- NbN in P63/mmc, at the lattice parameters of HfN: AM05 (remark: doubtful) mean Fermi velocity 4.980 10⁵ m/s
- t-Se, uniaxial [11-20] strain of -1.5%: r2SCAN+D3(BJ) (remark: doubtful) hole mass (harmonic mean over directions) 0.380 m_e [experimental value: unstrained Se (trigonal, P3121): hole mass 1.4 m_e (density-of-states)]
- rhombohedral BaTiO3 in R3m: GW (G0W0 from PBE) calculated band gap 4.30 eV [experimental value: BaTiO3 (tetragonal, P4mm): band gap 3.2 eV]
- TiGe3O8 in C2/m: rigid-ion Morse (force field) volume 9.7 Å³ per atom
- Zr2CN in C2/m, +2.4% biaxial strain parallel to (001): AM05 density of states within about 0.2 eV of the Fermi level 0.267 states/eV per atom, energy relative to the unstrained cell 23.42 meV/atom, mean in-plane stress, positive in tension 12.14 GPa
- SrBaH4 in P4/mmm: DFT (PBE) hole mass (harmonic mean over directions) 0.381 m_e
- Cd2SSe in P-4m2: CHGNet 0.3.0 (machine-learned potential) volume 28.0 Å³ per atom
- HfZrGeSiO8 in I-4: DFT (PBEsol) elastic constant C33 337.4 GPa, elastic constant C44 79.62 GPa
- BaSrO2 in R-3m: DFT-LDA lattice constant a 3.726 Å, lattice constant c 18.37 Å, density 5.793 g/cm³, mean distance to the nearest neighbour 2.611 Å, shortest distance from O to its first shell of neighbours 2.580 Å, longest distance from O to its first shell of neighbours 2.704 Å
- CoTi in R-3m: optB86b-vdW formation energy -0.11 eV per atom [experimental value: CoTi (Pm-3m): formation enthalpy -82.6 kJ/mol (298 K, direct synthesis calorimetry)]
- Co2PtPd in Cmmm: DFT (r2SCAN) calculated band gap 0.00 eV
- BaPO2I in Cmcm: DFT (PBEsol) calculated smallest direct gap 1.976 eV